Simulation summary

Ti2TaMoSi4 (#25) by GGA-PBEsol -> volume 14.7 A^3/atom
CuAu-ordered AlInAs2 (#115) by GGA-PBEsol -> unit-cell parameter a 4.153 Å, c-axis lattice parameter 5.878 Å
Si2N2O, film with its surfaces parallel to the (110) planes, ~9 Å thick, outermost N replaced by P by LAK -> valence band maximum below the vacuum level 6.09 eV
pyrite-type PdSe2(001) slab, 12.5 Å thin film by GGA-PBEsol -> theoretical energy gap 0.00 eV; vs observed: bulk PdSe2 (layered pentagonal, Pbca): band gap = 0.5 eV (optical transmission and reflection)
GeSb2Se2Te2 (#160), nanosheet, 1-layer by r2SCAN+rVV10 -> theoretical lowest direct bandgap 0.595 eV
InAlS3 (R3c), Sb substituting for S, 1 in 18 by PET-OMat-S+D3(BJ) (machine-learned potential) -> ΔE_sub 2.88 eV
ZrSSe, P(S) in a sheet, on 1 of 12 sublattice sites by LDA -> theoretical maximum gap around the Fermi energy 0.626 eV, theoretical occupied-unoccupied gap 0.000 eV
MgZn3O4 (#221) by GGA-PBEsol -> unit-cell parameter a 4.260 Å